Computed values

* HfO8Sn3 (space group I-42m): GGA-PBEsol volume 11.3 Å³/atom
* elemental gallium (space group Cmce), +2.4% uniaxial strain along [010]: MACE-MPA-0 (machine-learned potential) volume 20.3 Å³/atom; vs lab value: unstrained Ga (Cmce): volume 19.59 Å³/atom (diffraction)